Computed values

PbFCl-type ZrOS by GGA-PBEsol (remark: doubtful: it includes the strain energy of another functional's geometry) -> E_f -2.64 eV atom⁻¹
zirconium tungsten molybdenum nitride (Zr3WMo2N6) [R3, no. 146] by GGA-PBE (remark: doubtful: it includes the strain energy of another functional's geometry) -> E_f -1.07 eV atom⁻¹
ScAl2B5N8 [Cm, no. 8] by LDA (remark: doubtful: it includes the strain energy of another functional's geometry) -> E_f -1.23 eV atom⁻¹
indium gallium selenide (InGaSe2) [R3m, no. 160] by LDA -> E_f -0.51 eV atom⁻¹
intermetallic MgTiNi2Bi2 [R3m, no. 160] by GGA-PBEsol -> E_f -0.31 eV atom⁻¹
Ge2SSe [Pmc21] by SevenNet-l3i5 (machine-learned potential) (remark: doubtful: it includes the strain energy of another functional's geometry) -> E_f -0.24 eV atom⁻¹
BeGeAsP [Pm, no. 6] by AM05 (remark: doubtful: it includes the strain energy of another functional's geometry) -> E_f -0.11 eV atom⁻¹
cadmium zinc oxide (Cd2Zn5O7) [R3m, no. 160] by MACE-MPA-0+D3(BJ) (machine-learned potential) -> E_f -1.42 eV atom⁻¹
magnesium zinc tin oxide (MgZnSn2O6) [R3, no. 146] by MACE-MPA-0 (machine-learned potential) -> E_f -1.96 eV atom⁻¹
hafnium zirconium carbide (HfZr3C4) [Cmmm, no. 65] by optB88-vdW -> E_f -1.07 eV atom⁻¹
TiSn3S8 [R-3m] by GGA-PBEsol -> E_f -0.61 eV atom⁻¹
BaSrCoNiO5 [Pmmm, no. 47] by GGA-PBEsol (remark: doubtful: it includes the strain energy of another functional's geometry) -> E_f -1.79 eV atom⁻¹
Y2TiNiO6 [P21/c] by GGA-PBE -> E_f -2.86 eV atom⁻¹
TiHfCN [P4/mmm, no. 123] by PET-OMat-S (machine-learned potential) -> E_f -1.39 eV atom⁻¹
silver indium selenide (AgInSe2) [P4/nmm, no. 129] by r²SCAN -> E_f -0.40 eV atom⁻¹; vs observed: AgInSe2 (I-42d): formation enthalpy = -241.8 kJ/mol
intermetallic MoRu [P-6m2, no. 187] by GGA-PBEsol (remark: doubtful: it includes the strain energy of another functional's geometry) -> E_f 0.08 eV atom⁻¹
In2GaSb3Te9, ultrathin sheet by PET-OMat-S (machine-learned potential) -> E_f -0.18 eV atom⁻¹
Mn4Si3Ge [R3, no. 146] by AM05 (remark: doubtful: it includes the strain energy of another functional's geometry) -> E_f -0.49 eV atom⁻¹
alpha-cristobalite GeO2 [P41212, no. 92] by GGA-PBE (remark: doubtful: it includes the strain energy of another functional's geometry) -> E_f -1.55 eV atom⁻¹; vs observed: GeO2 (phase not stated): formation enthalpy = -580 kJ/mol (298 K)
Ge2Ga2Te5 [P-3m1, no. 164] by SevenNet-l3i5 (machine-learned potential) (remark: doubtful: it includes the strain energy of another functional's geometry) -> E_f -0.14 eV atom⁻¹
Ga5As4Sb [Imm2, no. 44] by GGA-PBE (remark: doubtful: it includes the strain energy of another functional's geometry) -> E_f -0.30 eV atom⁻¹
cadmium tin oxide (CdSnO3) [C2/m, no. 12] by PBE+D3 -> E_f -1.30 eV atom⁻¹
Sc6GaB2Al3N12 [P31m] by GGA-PBE (remark: doubtful: it includes the strain energy of another functional's geometry) -> E_f -1.19 eV atom⁻¹
Na2ZnSiO4 [Pc, no. 7] by GGA-PBE -> E_f -2.13 eV atom⁻¹
PbGe3SSe3 [Pm, no. 6] by rev-vdW-DF2 -> E_f -0.34 eV atom⁻¹
cesium strontium iodide (CsSrI3) [P1, no. 1] by GGA-PBEsol (remark: doubtful: it includes the strain energy of another functional's geometry) -> E_f -1.79 eV atom⁻¹
PdPtSTe [R3m, no. 160], ultrathin sheet, 1L by r2SCAN+D3(BJ) -> E_f -0.13 eV atom⁻¹
beta-Si3N4 by GGA-PBEsol -> E_f -1.35 eV atom⁻¹; vs observed: formation enthalpy = -828 kJ/mol (powder, 298.15 K, fluorine combustion calorimetry)
titanium niobium nitride (Ti2NbN3) [I4/mmm, no. 139] by GGA-PBE (remark: doubtful: it includes the strain energy of another functional's geometry) -> E_f -1.42 eV atom⁻¹
intermetallic ZnSnBi2 [R3m, no. 160] by GGA-PBEsol -> E_f 0.11 eV atom⁻¹
KLiBi2O6 [R32] by GGA-PBE (remark: doubtful: it includes the strain energy of another functional's geometry) -> E_f -1.07 eV atom⁻¹
Na3PSe4 [P-421c, no. 114] by PET-OMAD-S (machine-learned potential) -> E_f -0.74 eV atom⁻¹